First-principles data

alpha-sodium monouranate; HSE06; computed direct band gap 3.896 eV; hole effective mass (harmonic mean over directions) 3.191 m0
TaPd5Si (P4/mmm, tetragonal); PBEsol (remark: without LO-TO splitting); highest phonon wavenumber at q = 0 (without LO–TO splitting) 357 1/cm
KYNi6O8 (R-3, rhombohedral); PBE+U; a 8.147 angstrom; unit-cell edge length c 9.838 angstrom
indium bismuthide (Fm-3m, cubic); r²SCAN; cell volume per atom 30.7 Å^3/atom [lab value: InBi (P4/nmm): volume = 29.88 Å³/atom (diffraction)]